Computed values

formula  space group  theory  result  lab value
BaZn(BO<sub>3</sub>)F  P-6, #174  r2SCAN meta-GGA  optical dielectric constant 2.90; frequency of the softest optical mode at the Brillouin-zone center 119 cm-1; highest zone-centre vibrational frequency including the LO shift 1348 cm-1; mean infrared-active phonon frequency 155 cm-1  -
Na<sub>3</sub>AsS<sub>4</sub>  Cmc2<sub>1</sub>, #36  r2SCAN meta-GGA  optical dielectric constant 3.35; frequency of the softest optical mode at the Brillouin-zone center 43 cm-1; highest zone-centre vibrational frequency including the LO shift 458 cm-1; mean infrared-active phonon frequency 91 cm-1  -
BaMg(CO3)2  R-3m  r2SCAN meta-GGA  optical dielectric constant 2.70; frequency of the softest optical mode at the Brillouin-zone center -52 cm-1; highest zone-centre vibrational frequency including the LO shift 1582 cm-1  -
Cs<sub>2</sub>AgBiI<sub>6</sub>  I4/m, #87  r2SCAN meta-GGA  optical dielectric constant 5.67  -
PbSeO3  P21/m  r2SCAN meta-GGA  optical dielectric constant 4.43  -
BeSiF6  Imm2  r2SCAN meta-GGA  optical dielectric constant 1.85; frequency of the softest optical mode at the Brillouin-zone center -65 cm-1; highest zone-centre vibrational frequency including the LO shift 968 cm-1  -
CaNH  R3m, #160  r2SCAN meta-GGA  optical dielectric constant 4.43; frequency of the softest optical mode at the Brillouin-zone center 216 cm-1; highest zone-centre vibrational frequency including the LO shift 3338 cm-1; mean infrared-active phonon frequency 220 cm-1  -
Ag(NH3)Br  P21/m  r2SCAN meta-GGA  optical dielectric constant 3.55  -
Na<sub>2</sub>ZnSnS<sub>4</sub>  I-4, #82  r2SCAN meta-GGA  optical dielectric constant 4.41  -
BaGeP2S6  P21  r2SCAN meta-GGA  optical dielectric constant 5.41  -
Na<sub>4</sub>ZnP<sub>2</sub>  R-3m, #166  r2SCAN meta-GGA  optical dielectric constant 5.00  -
Li<sub>3</sub>BiF<sub>6</sub>  Fm-3m, #225  HSE06 hybrid DFT  optical dielectric constant 3.08; frequency of the softest optical mode at the Brillouin-zone center -229 cm-1; highest zone-centre vibrational frequency including the LO shift 654 cm-1  -
LuTiNbO<sub>6</sub>  P3, #143  HSE06 hybrid DFT  optical dielectric constant 4.43; frequency of the softest optical mode at the Brillouin-zone center 117 cm-1; highest zone-centre vibrational frequency including the LO shift 801 cm-1  -
NaBi<sub>5</sub>S<sub>8</sub>  C2/m, #12  r2SCAN meta-GGA  optical dielectric constant 11.02  -
RbVCl<sub>6</sub>  R-3, #148  r2SCAN meta-GGA  optical dielectric constant 5.27  -
SrBiO<sub>2</sub>Cl  Cmcm, #63  HSE06 hybrid DFT  optical dielectric constant 3.71; frequency of the softest optical mode at the Brillouin-zone center 68 cm-1; highest zone-centre vibrational frequency including the LO shift 610 cm-1  -
ZrBr<sub>4</sub>  Cmmm, #65  r2SCAN meta-GGA  optical dielectric constant 4.13  -
K<sub>2</sub>Dy<sub>3</sub>O(BO<sub>3</sub>)<sub>3</sub>  Cm, #8  r2SCAN meta-GGA  optical dielectric constant 3.10; frequency of the softest optical mode at the Brillouin-zone center 48 cm-1; highest zone-centre vibrational frequency including the LO shift 1435 cm-1  -
olivine Mg<sub>2</sub>GeO<sub>4</sub>  -  HSE06 hybrid DFT  optical dielectric constant 2.91; frequency of the softest optical mode at the Brillouin-zone center 74 cm-1; highest zone-centre vibrational frequency including the LO shift 879 cm-1  -
Ge<sub>7</sub>Si  P-43m, #215  r2SCAN meta-GGA  optical dielectric constant 15.56  -
LaMgCuP2  P3m1  r2SCAN meta-GGA  optical dielectric constant 12.03; frequency of the softest optical mode at the Brillouin-zone center 96 cm-1; highest zone-centre vibrational frequency including the LO shift 403 cm-1  -
Na2TiGeO5  Ima2  r2SCAN meta-GGA  optical dielectric constant 3.82; frequency of the lowest-lying optical mode 126 cm-1; highest zone-centre vibrational frequency including the LO shift 904 cm-1; inverse effective dielectric constant (1/ε<sub>∞</sub> − 1/ε_0) 0.200  -
Na2SiO3  Cmc21  r2SCAN meta-GGA  optical dielectric constant 2.33; frequency of the softest optical mode at the Brillouin-zone center 141 cm-1; highest zone-centre vibrational frequency including the LO shift 1107 cm-1; mean infrared-active phonon frequency 268 cm-1  -
elpasolite Cs2NaLaBr6  Fm-3m  r2SCAN meta-GGA  optical dielectric constant 2.91  -
SrTa<sub>2</sub>O<sub>6</sub>  Pbam, #55  r2SCAN meta-GGA  optical dielectric constant 4.37; frequency of the lowest-lying optical mode 53 cm-1; highest zone-centre vibrational frequency including the LO shift 879 cm-1; refractive index for light polarised along the slowest principal axis 2.21; max. principal BEC of Ta 8.25 e  -
K<sub>2</sub>BiScTe<sub>4</sub>  P2/m, #10  r2SCAN meta-GGA  optical dielectric constant 8.38; frequency of the lowest-lying optical mode 43 cm-1; highest zone-centre vibrational frequency including the LO shift 218 cm-1; refractive index for light polarised along the slowest principal axis 3.18; max. principal BEC of Sc 4.96 e  -
Ag2PbBr4  P4/mmm  r2SCAN meta-GGA  optical dielectric constant 5.59; frequency of the lowest-lying optical mode -8 cm-1; highest zone-centre vibrational frequency including the LO shift 160 cm-1  -
CrVO4-type GaPO<sub>4</sub>  Cmcm, #63  r2SCAN meta-GGA  optical dielectric constant 3.09; frequency of the softest optical mode at the Brillouin-zone center 115 cm-1; highest zone-centre vibrational frequency including the LO shift 1223 cm-1  GaPO4 (P3121): electronic permittivity = 2.57 (optical)
olivine-type Mg<sub>2</sub>GeSe<sub>4</sub>  -  r2SCAN meta-GGA  optical dielectric constant 5.99; frequency of the softest optical mode at the Brillouin-zone center 42 cm-1; highest zone-centre vibrational frequency including the LO shift 320 cm-1  -
NaZnP  P4/nmm, #129  r2SCAN meta-GGA  optical dielectric constant 7.86; frequency of the softest optical mode at the Brillouin-zone center 117 cm-1; highest zone-centre vibrational frequency including the LO shift 321 cm-1; mean infrared-active phonon frequency 203 cm-1  -
PbI<sub>2</sub>  P4<sub>2</sub>/nmc, #137  r2SCAN meta-GGA  optical dielectric constant 6.33  PbI2 (2H, P-3m1): electronic permittivity = 5.9 (along c)
CuHS  P2/c, #13  r2SCAN meta-GGA  optical dielectric constant 5.54  -